Q: What does rMS-RPBEl give for ordered MgS$_{0.25}$Te$_{0.75}$ (#8) (+2% biaxial strain in the (001) plane)?
A: The volume is 32.2 Å³ per atom.

Task: estimate the TM result for GaIn$_4$P$_2$Sb$_3$ (#160) (-1% biaxial strain in the (0001) plane).
Answer: volume 29.0 Å³ per atom

Task: estimate the r²SCAN result for Al$_4$NP$_2$Sb (#115) (-1.6% biaxial strain in the (110) plane).
Answer: volume 18.7 Å³ per atom

Q: What does BEEF-vdW give for cadmium hafnate (#63)?
A: The volume is 12.7 Å³ per atom.

Q: What does r²SCAN give for Sc2GaP (Cmcm)?
A: The volume is 19.5 Å³ per atom.

Q: What does mBEEF give for the Ba-Mg-Ga compound Ba$_2$Mg$_3$Ga (#166)?
A: The volume is 30.9 Å³ per atom.

Q: What does PET-OMat-S (machine-learned potential) give for VNbP$_2$ (vanadium niobium phosphide) (#164)?
A: The volume is 14.8 Å³ per atom.

Q: What does r²SCAN give for ordered CdS$_{0.5}$Se$_{0.5}$ (#141)?
A: The volume is 21.6 Å³ per atom.

Q: What does HISS give for the Pt-Pd-Pb compound PtPdPb$_4$ (#123)?
A: The volume is 25.2 Å³ per atom.

Q: What does PET-OMAD-S (machine-learned potential) give for BaY2O4 (Fd-3m) (+2.25% biaxial strain in the (110) plane)?
A: The volume is 17.7 Å³ per atom.

Task: estimate the r2SCAN+rVV10 result for Ti3NiPd2Ge3 (Amm2).
Answer: volume 14.8 Å³ per atom

Q: What does PET-OMat-S (machine-learned potential) give for CoNiGa2Ge2 (P-4m2)?
A: The volume is 14.7 Å³ per atom.

Task: estimate the PET-OMat-S+D3(BJ) (machine-learned potential) result for barium zirconate (#140) (-3% biaxial strain in the (001) plane).
Answer: volume 14.3 Å³ per atom
In experiments on unstrained BaZrO3 (Pm-3m), the volume is 14.73 Å³/atom (diffraction).

Task: estimate the HSE06 result for CdHg2ZnTe3S (Cm).
Answer: volume 31.2 Å³ per atom

Task: estimate the PET-MAD-S 1.6+D3(BJ) (machine-learned potential) result for Sr$_2$SeF$_2$ (#139).
Answer: volume 20.5 Å³ per atom

Q: What does r2SCAN+D3(BJ) give for Nb$_2$SrCaBa$_2$O$_9$ (#164)?
A: The volume is 15.1 Å³ per atom.